Crystal & Space group & System & Theory & Volume [Å^3/atom] & experimental value \\
\hline
CaS2 & P63/mmc & - & HSE06+D3 & 26.8 & - \\
B20 MnSi & P2$_1$3 & spin-restricted & r2SCAN meta-GGA & 11.1 & MnSi (P213): volume 11.82 Å³/atom (diffraction) \\
PdNa$_2$I$_4$ & P4/m & - & r2SCAN+rVV10 & 36.0 & - \\
Cd$_2$IrCa & Cmcm & - & r2SCAN meta-GGA & 21.8 & - \\
MoAgCs$_2$F$_6$ & Fm$\bar{3}$m & - & r2SCAN+U & 18.3 & - \\
InMoF6 & Imma & - & DFT (PBEsol) & 21.0 & - \\
AgO & P2$_1$/c & - & r2SCAN meta-GGA & 13.6 & volume 13.33 Å³/atom (diffraction) \\
RbClO4 & F-43m & - & DFT (PBE) & 20.1 & volume 18.65 Å³/atom (diffraction) \\
NiSr$_2$H$_4$ & C2/m & - & r2SCAN meta-GGA & 15.2 & - \\
Mn$_7$Cs$_2$Sb$_4$Te$_2$ & Cmm2 & - & r2SCAN+rVV10 & 29.3 & - \\
Pt$_3$Re & R$\bar{3}$m & - & r2SCAN meta-GGA & 15.1 & - \\
SnCa$_2$SrS$_4$ & Cm & - & r2SCAN meta-GGA & 24.9 & - \\